At the DFT-r2SCAN level, Ti4Pt4In2BiSb (I-4) (ε_[110] = +3%, uniaxial) (remark: doubtful) shows a static dielectric constant of 26.7.
At the DFT-PBEsol level, TaZr3CN3 (Pmm2) (at the lattice parameters of HfZr3CN3) shows a mean distance to the nearest neighbour of 2.259 Å and a mean distance from the Ta site to its 6 nearest neighbours of 2.258 Å.
At the MS2 level, yttrium silver oxide (YAgO) (P4/nmm) (remark: doubtful: it includes the strain energy of another functional's geometry) shows a formation energy of -2.14 eV per atom.
At the WC level, barium aluminum germanide (BaAl2Ge2) (I4/mmm) shows a volume of 22.7 Å³ per atom. In experiments on it, the volume is 23.56 Å³/atom (diffraction).
At the HISS level, cesium rubidium technetium oxide (CsRb2TcO4) (I-4) shows an elastic constant C33 of 24.25 GPa, an elastic constant C44 of 10.12 GPa, a Poisson's ratio (Hill average) of 0.352, a longitudinal speed of sound in a polycrystal of 3.067 km/s, a transverse speed of sound in a polycrystal of 1.465 km/s and an elastic Debye temperature of 173.2 K.
At the HSE03 level, HfZrTiSSe5 (P1) shows a theoretical band gap of 0.63 eV.
According to DFT-PBEsol, the Ag-Cu-Au-Sn compound Ag3CuAu2Sn2 (Amm2) has a volume of 17.6 Å³ per atom.
According to PET-MAD-S 1.6 (machine-learned potential), Pd2GeSi (P4mm) has a volume of 15.1 Å³ per atom.
At the DFT-PBEsol level, zirconium tungsten nitride (ZrW5N6) (P-3m1) shows a formation energy of -0.27 eV per atom.
According to HSE12s+SOC, NiBiIn4 (P4/mmm) has a volume of 25.4 Å³ per atom.
According to r²SCAN+D3(BJ), AuZrPO5 (C2/c) has a mean electronic relative permittivity of 3.970 and a long-wavelength refractive index (mean over directions) of 1.992.
According to DFT-HSE06, Sn2Ge3SeTe4 (Imm2) (remark: doubtful: the gap is so narrow that the bands may be inverted) has an electron effective mass of 0.17 electron masses.
According to mBEEF, B2 RuAl (Pm-3m) has a density of states within about 0.2 eV of the Fermi level of 0.749 states/eV per atom and a mean Fermi velocity of 5.834 10⁵ m/s.
According to DFT-PBEsol, B5Bi2As2Sb (R3m) (+2% biaxial strain in the (0001) plane) has a volume of 17.6 Å³ per atom.
According to DFT-r2SCAN, B3N2P (I-4m2) has a formation energy of -0.59 eV per atom.
At the SOGGA11 level, GaAlNP (P3m1) (ε_[11-20] = -0.75%, uniaxial) shows a lowest optical phonon at the zone centre (negative if imaginary) of 69.01 cm⁻¹.
At the DFT-HSE06 level, BeCdSeTe (Pmm2) ((100) biaxial strain, ε = +0.5%) shows a theoretical smallest direct gap of 1.751 eV, an energy relative to the unstrained cell of 0.425 meV/atom and a mean in-plane stress, positive in tension of 0.547 GPa.
At the DFT-HSE06 level, Cu3Au-type NbIr3 (+3% strain along [110], no Poisson relaxation) (remark: without LO-TO splitting) shows a highest zone-center phonon of 181 cm⁻¹.
At the r²SCAN+D3(BJ) level, In2Sb2S3Se3 (R3m) ((0001) biaxial strain, ε = -1%) shows a volume of 24.6 Å³ per atom.
According to SevenNet-l3i5 (machine-learned potential), the Hf-Zr-In-Ga compound HfZrInGa (P4mm) (remark: doubtful: it relaxed to a cell whose proportions differ from the given one's by over 8%) has a bulk modulus of 94 GPa.
At the DFT-PBEsol level, Sc2ZrGa (Pmmm) shows a Poisson's ratio (Hill average) of 0.317, a longitudinal speed of sound in a polycrystal of 4.822 km/s, a transverse speed of sound in a polycrystal of 2.496 km/s and an elastic Debye temperature of 305.4 K.
According to DSH, InGaSTe (Pm) has a theoretical band gap of 1.44 eV.
At the r²SCAN+D3(BJ) level, Zr2TiS3H3Cl3 (Cm) shows a theoretical smallest direct gap of 1.880 eV.
According to r²SCAN+D3(BJ)-ATM, Zn5S2SeTe2 (R3m) has a formation energy of -0.73 eV per atom.